Calculated properties

| compound | space group | theory | volume [Å³ per atom] | measured |
|---|---|---|---|---|
| Ba$_{3}$O$_{9}$TiWZn | P6$_{3}$mc, #186 | r2SCAN | 14 | - |
| Ba$_{2}$CuP$_{2}$ | C2/m, #12 | r2SCAN+rVV10 | 26 | - |
| AsLa$_{8}$S$_{4}$Se$_{3}$ | R$\bar{3}$m, #166 | r2SCAN+rVV10 | 27 | - |
| MnNbRu$_{2}$ | Fm$\bar{3}$m, #225 | r2SCAN | 15 | - |
| CuHfIrTi | F$\bar{4}$3m, #216 | r2SCAN | 16 | - |
| metavariscite AlPO$_{4}$·2H$_{2}$O | - | r2SCAN | 9 | volume 8.68 Å³/atom (diffraction) |
| LaScSn | P4/nmm | r2SCAN | 30 | - |
| CsIO$_{3}$ | Pmn2$_{1}$, #31 | r2SCAN | 21 | CsIO3 (R3m): volume 20.37 Å³/atom (296 K, diffraction) |
| CsRbAsP2 | No. 69 | r2SCAN+rVV10 | 34 | - |
| AlAs$_{2}$Ni$_{5}$ | Immm, #71 | r2SCAN | 13 | - |
| Ag$_{3}$Ca$_{3}$Zn | C2/m, #12 | r2SCAN | 25 | - |
| C$_{17}$H$_{14}$ClN$_{3}$O$_{4}$ | C2/c, #15 | r2SCAN+rVV10 | 10 | - |
| Mg15In4Sn | P4/mmm | r2SCAN | 22 | - |
| AlLa$_{3}$Sn | C2/m, #12 | r2SCAN | 33 | - |
| C8H24MnN2Se10Sn4 | I-4 | r2SCAN+rVV10 | 15 | - |
| C$_{14}$H$_{16}$N$_{2}$O$_{6}$Zn | P$\bar{1}$, #2 | r2SCAN+rVV10 | 9 | volume 9.54 Å³/atom (298 K, diffraction) |
| As$_{6}$Ba$_{3}$CeTh$_{2}$ | C2/m, #12 | r2SCAN+rVV10 | 31 | - |
| Ge$_{3}$Nb$_{5}$ | I4/mcm, #140 | r2SCAN | 17 | - |
| Nb4Rh5Ir | P-1 | r2SCAN | 15 | - |
| Hf$_{5}$Ir$_{6}$Zn | Immm, #71 | r2SCAN | 17 | - |
| B$_{2}$Co$_{2}$Nb | I4/mmm, #139 | r2SCAN | 10 | - |
| BaIn$_{4}$Pd | Pmma, #51 | r2SCAN | 27 | - |
| Ba$_{5}$BrSe$_{4}$ | Immm, #71 | r2SCAN+rVV10 | 36 | - |
| Ag$_{2}$Al$_{7}$Ca$_{3}$ | R$\bar{3}$m, #166 | r2SCAN | 20 | volume 20.31 Å³/atom (diffraction) |